Calculated properties

Calculations on VGaRb₄F₁₂ (space group P-3m1) (+1.5% uniaxial strain along [0001]) with GGA-PBEsol yield an average volume per atom of 17.3 Å³/atom.
Calculations on NiS (space group P42/mmc) with DFT-LDA yield an average volume per atom of 14.8 Å³/atom. When NiS (R3m) is measured, the volume is 13.96 Å³/atom (diffraction).
Calculations on CaMgHfGe2 (space group Cmmm) with GGA-PBEsol yield an average volume per atom of 20.3 Å³/atom.
With SevenNet-l3i5 (machine-learned potential), we obtain for KAs₄O₆Cl (space group P6/mmm) an average volume per atom of 18.7 Å³/atom. Experiment gives KAs4O6Cl (P6/mmm) a volume of 17.68 Å³/atom (diffraction).
With SevenNet-0+D3(BJ) (machine-learned potential), we obtain for Zr₄N₄SO (space group Cm) an average volume per atom of 16.1 Å³/atom.
With MACE-MPA-0 (machine-learned potential), we obtain for Pd₂IrCo₂Si₅ (space group P4mm) (remark: doubtful: it relaxed to a cell whose proportions differ from the given one's by over 8%) an average volume per atom of 12.5 Å³/atom.
Calculations on GeSiO₃ (space group Amm2) with GGA-PBEsol yield an average volume per atom of 11.5 Å³/atom.
With vdW-DF-cx, we obtain for BiInO2Se (space group I4mm) an average volume per atom of 17.8 Å³/atom.
Calculations on Sr2TiNbO6 (space group P4/mmm) (+1.6% uniaxial strain along [110]) with r2SCAN meta-GGA yield an average volume per atom of 12.7 Å³/atom.
Calculations on Nb4BCTe2 (space group P-3m1) with GGA-PBE yield an average volume per atom of 16.7 Å³/atom.
With SevenNet-l3i5 (machine-learned potential), we obtain for ZnCd₃MgTe₅ (space group Cm) an average volume per atom of 34.6 Å³/atom.
With PBE+U, we obtain for FeNaAsO₄ (space group R-3) an average volume per atom of 14.5 Å³/atom.